## KAuO2 (Immm)
r2SCAN+rVV10 results
calculated electronic band gap: 1.80 eV

## CuMnFeO₄ (Imma, orthorhombic)
r2SCAN+U results
net magnetic moment μ: 0.29 μB/atom

## MoO(OH)2·H2O (Pc)
r2SCAN+U+rVV10 results
net magnetic moment μ: 0.00 μB/atom

## 2H-WS₂
r2SCAN+D4 results
atomic volume: 18.2 A^3/atom
measured: volume = 17.68 Å³/atom (diffraction)

## LiRh2SbO6 (P312)
DFT-PBE results
formation energy per atom: -1.14 eV/atom

## Bi₂O₃ (C2, monoclinic)
r2SCAN+D4 results
atomic volume: 16.8 A^3/atom
measured: Bi2O3 (P-421c): volume = 16.88 Å³/atom (diffraction)

## NaMnTe₂ (Pc, monoclinic)
r2SCAN+rVV10 results
calculated electronic band gap: 0.00 eV

## Sc3MgN (Pm-3m)
DFT-PBE results
atomic volume: 18.5 A^3/atom

## CoSnO₃ (R3c, rhombohedral)
DFT-r2SCAN results
maximum magnetic moment on an individual atom: 2.50 μ_B
μ0M: 0.00 T
energetic preference for ferromagnetism over the lowest-lying alternative ordering: -30 meV per magnetic atom

## LiMnCoAs (F4̄3m, cubic)
DFT-r2SCAN results
volumetric mass density: 6.80 g/cm3
cohesive energy: 3.34 eV/atom
N(EF): 0.304 per eV per atom

## Mg(OH)₂·H₂O (C2, monoclinic)
DFT-HSE06 results
calculated electronic band gap: 5.28 eV

## BiCuF6 (P21/c)
DFT-r2SCAN results
formation energy per atom: -2.10 eV/atom

## K2NiAs2 (Cmcm)
DFT-r2SCAN results
volumetric mass density: 3.46 g/cm3
cohesive energy: 2.79 eV/atom
N(EF): 0.465 per eV per atom

## Zr₃Fe (C2/m, monoclinic), double counting: fixed, kelvin: 600
PBEsol+DMFT at 600 K with a fixed double counting, paramagnetic results
PM-state E_gap (DMFT): 0.0 eV
effective mass enhancement from dynamical mean-field theory: 1.1
Sommerfeld constant per formula unit calculated within DMFT: 13.8 mJ/(mol K²)
largest long-lived local moment of the paramagnet along a single axis from dynamical mean-field theory: 0.3 μ_B
max. local √⟨m_z²⟩ (DMFT): 1.80 μ_B

## NbCuGa (Cmcm, orthorhombic)
DFT-r2SCAN results
atomic volume: 14.3 A^3/atom

## Ba₂Ce₂Th₃O₁₁ (R3̄m, rhombohedral)
the Hubbard-I limit (on PBEsol, with multiplets scaled to measurement) results
f-ion valence in the Hubbard-I approximation: 3
VB → f electron transfer energy in the Hubbard-I limit: 6.9 eV